DFT results

| Formula | Space group | System | Theory | Remark | Bulk modulus B [GPa] | expt. |
|---|---|---|---|---|---|---|
| W5Ir | Cmmm | - | GGA-PBEsol | - | 326 | - |
| Nb4GaC3 | P63/mmc | - | PET-MAD-S 1.6 (machine-learned potential) | - | 198 | - |
| Fe7Pd | Pmmm, orthorhombic | - | MACE-MPA-0 (machine-learned potential) | - | 182 | - |
| Sr3SnSe | Pm-3m, cubic | - | LDA | - | 37 | - |
| CaGa | Pnma, orthorhombic | - | GGA-PBEsol | - | 41 | - |
| Ba3Ta2O3S4 | P63 | - | CHGNet 0.3.0 (machine-learned potential) | - | 35 | - |
| BeCdSiO4 | I-4 | on the lattice of BeCdGeO4 | GGA-PBEsol | - | 92 | - |
| CsZnInCl6 | P312, trigonal | - | PBEsol+D3 | - | 20 | - |
| U3Si | I4/mmm, tetragonal | - | MACE-MPA-0 (machine-learned potential) | - | 152 | U3Si (I4/mcm): bulk modulus 101.8 GPa |
| Zr2Ti2Au | Cmmm, orthorhombic | - | EAM (force field) | doubtful: it relaxed to a cell whose proportions differ from the given one's by over 8% | 110 | - |
| Ba2RuN2 | I4/mmm, tetragonal | - | r²SCAN | doubtful: differences from other cells or methods may come from unequal k-meshes, smearings or other settings | 61 | - |
| Mg2Hg2S3Se | R3m, rhombohedral | - | PET-OMAD-S (machine-learned potential) | - | 54 | - |